DFT results

## PtGe2 in Pnnm
SevenNet-l3i5 (machine-learned potential) results
atomic volume: 18 Å³ per atom
lab value: volume = 17.39 Å³/atom (diffraction)

## Co2Ir7Ag2Cu in Pm
DFT (PBEsol) results
density ρ: 17.63 g/cm3
average distance from each atom to its closest neighbor: 2.587 Å
a: 6.296 Å
unit-cell parameter b: 2.707 Å
length of lattice vector c: 9.987 Å
conventional-cell β: 105.3 °

## SC16 gallium(III) arsenide(110) surface in Pa-3, film thickness 12.2 Å
WC results
ionization potential (IP): 4.5 eV
lab value: GaAs (F-43m): ionisation energy = 5.56 eV ((110) face)

## Li12Cl9I2Br in C2/m
DFT-LDA results
hole eff. mass (directional harmonic avg.): 0.590 mₑ
energy of mixing ΔE_mix (reference states: Li4Cl3Br and Li4Cl3I, both in space group R-3m): 1.819 meV atom⁻¹

## ordered Si1.5Ge0.5C in P2_1
r2SCAN meta-GGA results
DOS within ~0.4 eV of E_F: 0.095 states/eV per atom

## SnGe2SeTe2 in P3m1, neutral native Te interstitial (Te_i), 24-atom simulation cell, with respect to the elemental phases
WC results
remark: doubtful: it includes the strain energy of another functional's geometry
defect formation enthalpy ΔH_f: 3.2 eV

## ZnO (zinc(II) oxide) in P4_2/mnm, neutral H in an interstitial position (H_i), 32-atom simulation cell, Zn-rich chemical potentials
DFT (PBEsol) results
remark: doubtful: it includes the strain energy of another functional's geometry
defect formation enthalpy ΔH_f: 0.5 eV

## ordered Sn0.25Si0.25Ge0.5(110) surface in I-42d, film thickness: 8.4 Å, termination: H
r2SCAN meta-GGA results
E_surf with the bulk solid and H2 molecules as reference states: 0.340 J/m^2

## Pb3S2Se(10-10) surface in P-3m1, film thickness 14.6 Å
HSE03 results
calculated energy gap: 1.1 eV

## MgZnGe2O6 in Cm
DFT (PBEsol) results
E_form: -1.9 eV atom⁻¹

## SiSn in P63/mmc, (0001) surface, 6.9 Å film, hydrogen-capped
HSE06@PBE results
ionization potential (IP): 5.0 eV

## cristobalite-type BPO4 in I-4, Si substituting for P, 1 in 5
r2SCAN meta-GGA results
total magnetization of the cell: 1 μ_B
maximum atom-resolved spin moment: 0.182 μ_B